Calculated properties

copper diselenide (CuSe2) (I-42m, #121) (treated as non-magnetic) was studied in r2SCAN+rVV10, where its energy of formation equals -0.01 eV per atom. Measurements on CuSe2 (Pnnm) find a formation enthalpy of -43.1 kJ/mol, or -0.149 eV per atom (at 298 K, by calorimetry).
the Sc-Ir-Al compound Sc2Ir3Al (Cmmm, #65) was studied in r2SCAN, where its energy of formation equals -1.08 eV per atom.
Within r2SCAN, the lanthanum bismuth oxide La3BiO6 (Ia-3, #206) is found to have an energy of formation of -3.06 eV per atom.
the mercury zinc selenide HgZnSe2 (R3m, #160) was studied in rev-vdW-DF2, where its energy of formation equals -0.39 eV per atom.